Simulation summary

1. (11-20)-oriented Y3In2N5 surface (space group R-3m, rhombohedral), slab thickness = 3.4 Å: DFT-PBE electron affinity 3.02 eV
2. GeC3O8 (space group C2, monoclinic), antimony-on-carbon substitution (site 2 of 2), site fraction 1/6: DFT-r2SCAN net spin moment of the cell 1 μB, largest spin moment on one atom 0.237 μB
3. ZnSiO3 (space group C2/m), (100) surface, 5.9 Å film: AM05 (remark: doubtful: it includes the strain energy of another functional's geometry) surface energy 0.09 J/m²
4. ZrPtSe3Te (space group P3m1, trigonal), neutral zirconium interstitial, 24-site supercell: PBE+D3(BJ) density of states within about 0.4 eV of the Fermi level 0.444 states/eV per atom
5. ZrSSe (space group P63mc, hexagonal), neutral selenium interstitial, 24-site supercell: PBE+D3(BJ) largest shift of a host atom 1.198 Å
6. (11-20)-oriented Cd2AsBr surface (space group P3m1, trigonal), slab thickness = 6.7 Å: DFT-PBEsol mean distance to the nearest neighbour 2.579 Å, distance between the film's outermost nuclei 5.065 Å, shortest distance between two atoms 2.503 Å
7. V2CoNiSi2 (space group P-4m2, tetragonal), niobium-on-vanadium substitution, site fraction 1/8: DFT-PBE net spin moment of the cell 2.929 μB, largest spin moment on one atom 0.466 μB
8. eta2-AlCu (space group C2/m, monoclinic), iron-on-aluminum substitution (next to 5 Al and 6 Cu), site fraction 1/15: PET-OMat-S (machine-learned potential) substitution energy 1.09 eV
9. InGaN2 (space group R3m), neutral Ga-on-In antisite, 28-atom cell: PBE0@PBE calculated widest gap near the Fermi level 1.957 eV, calculated gap between filled and empty levels 1.957 eV [measured: In0.5Ga0.5N (alloy, wurtzite, P63mc): band gap 1.75 eV (film, 295 K, optical absorption)]
10. In2GaPAs2 (space group P3m1, trigonal), neutral gallium on the indium site (next to 4 As), pure-element reservoirs, 24-atom supercell: DFT-PBE formation energy -0.26 eV
11. Al3As2Sb (space group P3m1), (11-20) surface, 6.2 Å film: CHGNet 0.3.0 (machine-learned potential) surface energy 0.39 J/m²
12. Zn6Te2S3Se (space group Pmm2, orthorhombic): DFT-PBEsol mean distance from Te to its 4 nearest neighbours 2.577 Å